Q: What does PET-OMAD-S (machine-learned potential) give for a sheet of GeBi<sub>2</sub>Te<sub>4</sub> (ε = +2% along the shortest lattice translation, zero transverse strain)?
A: The energy relative to the unstrained cell is 1.555 meV/atom and the uniaxial stress, positive in tension is 1.103 N/m.

Q: What does DFT (r2SCAN) give for L10 iron platinum (-0.5% equibiaxial strain in (001))?
A: The net moment is 1.76 μB/atom.
When unstrained FePt (P4/mmm) is measured, the net moment is 1.7 μB/atom.